Simulation summary

crystal; space group; system; theory; remark; result; experimental value
Ni9CuAg2; C2/m; -; r2SCAN; -; V/N 11.8 Å³/atom; -
ScPt2; I4/mmm; -; PET-OMat-S (machine-learned potential); -; V/N 17.3 Å³/atom; -
RbKSb2F8; C2; -; AM05; -; conduction-band effective mass 1.50 m₀; -
BaLuO6I; P312; biaxial ε∥ = +3%, (0001) plane; PBEsol; without LO-TO splitting; ω_max(Γ) 650 cm⁻¹; -
Cs2AgAuTe2; P-6m2; -; BEEF-vdW; -; heat of formation -0.71 eV/atom; -
CdZn3SeTeS2; Pmm2; -; HSE06; -; V/N 24.2 Å³/atom; -
Hf4AgSnN2; P-6m2; -; OFR2; -; near-Fermi-level density of states (DOS, window half-width ≈ 0.2 eV) 0.377 states/eV per atom; -
HfTiNbGa; P4mm; -; r2SCAN; without LO-TO splitting; ω_max(Γ) 249 cm⁻¹; -
NiAg5; Cmmm; biaxial ε∥ = +1.5%, (001) plane; EAM (force field); -; min. optical phonon freq. at Γ (imag. as negative) 85.40 cm⁻¹; -
Pb2CdO2ICl; Cm; -; rVV10; -; "orientationally averaged effective hole mass (harmonic average) 1.663 m₀; Voigt–Reuss–Hill shear modulus 12.46 GPa; Young's modulus (Voigt–Reuss–Hill average) 32.90 GPa; maximum phonon frequency at Γ (simulation cell) 435.8 cm⁻¹; mixing energy relative to Pb2CdO2Cl2 and Pb2CdO2I2 in the C2/m structure 12.88 meV per atom; Hill-averaged Poisson ratio 0.321"; -
Nb2O5; C2/m; uniaxial strain ε = +1% along [001]; r2SCAN; -; "min. optical phonon freq. at Γ (imag. as negative) 86.83 cm⁻¹; mean electronic dielectric constant ε∞ 3.955; mean long-wavelength refractive index 1.989"; unstrained Nb2O5 (B, C2/c): refractive index 2.64 (at 632.8 nm)
Sr2RuGaO6; Fm-3m; -; PBEsol; not the ground state; min. optical phonon freq. at Γ (imag. as negative) -133.3 cm⁻¹; -
VCo3Zn2; P4/mmm; -; r2SCAN; -; min. optical phonon freq. at Γ (imag. as negative) 136.8 cm⁻¹; -
RbKMg2P2; P4mm; -; PBEsol+D3(BJ); -; V/N 23.9 Å³/atom; -
BaSrCa2Zn2Te6; Amm2; -; LDA; -; orientationally averaged effective hole mass (harmonic average) 0.295 m₀; -
MgK2ZnH6; Fm-3m; -; MS-PBEl; -; conduction-band effective mass 0.29 m₀; -
ZnSnP2; P-4m2; -1% biaxial strain in the (001) plane; vdW-DF3-opt1; -; "E_strain 1.606 meV per atom; average in-plane normal stress (+ tensile, − compressive) -1.143 GPa"; -
FeCu2Pt; P4/mmm; -; HSE06; -; "near-Fermi-level density of states (DOS, window half-width ≈ 0.4 eV) 0.309 states/eV per atom; spin polarisation in the vicinity of the Fermi level -44.61 %; largest atomic spin magnetic moment 3.588 μ_B"; -
HgBe3S2Se2; Cmm2; -; r2SCAN-L; -; conduction-band effective mass 0.20 m₀; -
BaRhSbO6; P312; -; SevenNet-0+D3(BJ) (machine-learned potential); -; "C44 30.82 GPa; Hill-averaged Poisson ratio 0.349; polycrystalline longitudinal sound velocity 4.755 km s⁻¹; isotropic aggregate VS 2.287 km s⁻¹; Debye temperature from elastic wave velocities 306.2 K"; -
NbW3; P42/mmc; -; HSE06; -; "near-Fermi-level density of states (DOS, window half-width ≈ 0.2 eV) 0.518 states/eV per atom; Voigt–Reuss–Hill shear modulus 103.8 GPa; Young's modulus (Voigt–Reuss–Hill average) 278.1 GPa; C11 560.5 GPa; C12 149.1 GPa; C13 164.5 GPa"; -
MgCdHg2S4; P3m1; -; PET-OMAD-S+D3(BJ) (machine-learned potential); -; "min. optical phonon freq. at Γ (imag. as negative) 14.88 cm⁻¹; Tr(κL)/3 at 300 K 1.472 W m-1 K-1; phonon thermal conductivity κph in the plane normal to c at 300 K 1.973 W m-1 K-1; c-axis lattice thermal conductivity at 300 K 0.471 W m-1 K-1; average κL at 300 K (isotopically pure) 1.492 W m-1 K-1"; -
CuAl2-type Zr2Ni; -; -; r2SCAN; without LO-TO splitting; ω_max(Γ) 208 cm⁻¹; -
B8 AlAs; -; uniaxial strain ε = +1% along [0001]; PET-OMat-S (machine-learned potential); -; V/N 18.8 Å³/atom; unstrained AlAs (F-43m): volume 22.67 Å³/atom (diffraction)